First-principles data

Task: estimate the HSE result for A15 PdV3 (ε_[111] = +1%, uniaxial).
Answer: calculated electronic band gap 0.0 eV
When unstrained PdV3 (A15, Pm-3n) is measured, the band gap is 0 eV (a metal, no gap).

Q: What does GGA-PBEsol give for Bi3RuAl2O9 in P-3m1?
A: The calculated electronic band gap is 0.0 eV.

Task: estimate the HSE result for monoclinic cobalt monogermanide.
Answer: calculated electronic band gap 0.0 eV
Experiment gives CoGe (P213) a band gap of 0 eV (metallic, no gap).

Task: estimate the vdW-DF-cx result for AlMgRu in Amm2 (same cell size and shape as MgRuGa).
Answer: calculated electronic band gap 0.0 eV

Task: estimate the HSE result for Pb3SSeSnTe2 in Pmm2 ((001)-plane biaxial strain: +1.6%, cell clamped out of plane).
Answer: calculated electronic band gap 0.6 eV

Q: What does r²SCAN give for CsGe2PdRb in P-6m2?
A: The calculated electronic band gap is 0.5 eV.

Task: estimate the HSE result for AgAl5 in Pmma.
Answer: calculated electronic band gap 0.0 eV

Q: What does r²SCAN give for BaMg3O4 in Cmmm?
A: The calculated electronic band gap is 2.9 eV.

Q: What does DFT-LDA give for Ag3Au3O4 in R-3m (ε_[0001] = +2.4%, uniaxial)?
A: The calculated electronic band gap is 0.0 eV.

Q: What does MN12-SX give for AlC2Nb5 in P-6m2 (same cell size and shape as Zr5AlC2)?
A: The calculated electronic band gap is 0.0 eV.

Q: What does HSE give for BeSSe3Zn3 in Cm?
A: The calculated electronic band gap is 3.0 eV.

Q: What does GGA-PBEsol give for CdO4SnZn in Pmma (ε_[001] = -3%, uniaxial)?
A: The calculated electronic band gap is 0.6 eV.

Task: estimate the r²SCAN result for scandium disilicide in I4/mmm.
Answer: calculated electronic band gap 0.0 eV

Q: What does HSE give for SnGe5S2Se4 in C2/m?
A: The calculated electronic band gap is 0.0 eV.

Task: estimate the HISS+SOC result for Au2IrLa4Rh3 in Cm (ε_[100] = +1.5%, uniaxial).
Answer: calculated electronic band gap 0.0 eV

Q: What does r2SCAN+rVV10 give for C3TiV3 in R3m ((0001) plane strained biaxially by -3%)?
A: The calculated electronic band gap is 0.0 eV.

Task: estimate the r2SCAN+D3(BJ) result for BiAs7S12 in Pm (-0.8% biaxial strain in the (010) plane).
Answer: calculated electronic band gap 1.1 eV

Task: estimate the HSE result for PdS2Br6 in P-1 (at 4 GPa).
Answer: calculated electronic band gap 1.6 eV

Task: estimate the r2SCAN+D3(BJ)-ATM result for AuHf3N in Pm-3m ((110) plane strained biaxially by -1%).
Answer: calculated electronic band gap 0.0 eV

Q: What does optB88-vdW give for Co3CuPt4 in P4/mmm?
A: The calculated electronic band gap is 0.0 eV.

Task: estimate the HISS result for CoFe10Mn in P-1.
Answer: calculated electronic band gap 0.0 eV

Q: What does r2SCAN+D3(BJ) give for AuCuLu2 in Pmc2_1?
A: The calculated electronic band gap is 0.0 eV.

Task: estimate the GW (G0W0 from r2SCAN) result for F4O2Rb2Te in I4/m (under uniaxial strain of -2.25% in the [100] direction, other dimensions fixed).
Answer: calculated electronic band gap 7.5 eV

Q: What does r²SCAN give for Mg2Y3Sn in P-3m1 (on the lattice of Mg2Y3Al)?
A: The calculated electronic band gap is 0.0 eV.

Task: estimate the rev-vdW-DF2 result for GaIn7S4Se4 in P3m1 (at a pressure of 2 GPa).
Answer: calculated electronic band gap 0.5 eV

Q: What does rVV10 give for FeCl4 in I-42m?
A: The calculated electronic band gap is 0.0 eV.

Task: estimate the HISS result for Zr2TiCo3Cu6 in Fmmm (+1.6% biaxial strain in the (001) plane, other dimensions held).
Answer: calculated electronic band gap 0.0 eV

Task: estimate the HSE result for I6In2LaNa in R3 (under uniaxial strain of -4.5% in the [0001] direction, other dimensions fixed).
Answer: calculated electronic band gap 3.4 eV

Task: estimate the GGA-PBEsol result for Eu2AuGe in Fm-3m.
Answer: calculated electronic band gap 0.0 eV

Task: estimate the HSE result for Cl5RbZn2 in C2.
Answer: calculated electronic band gap 5.7 eV

Q: What does r2SCAN+rVV10 give for Bi3O4At in P4/mmm?
A: The calculated electronic band gap is 0.9 eV.

Q: What does r2SCAN+D3(BJ)-ATM give for C3Hf4O in R-3m?
A: The calculated electronic band gap is 0.0 eV.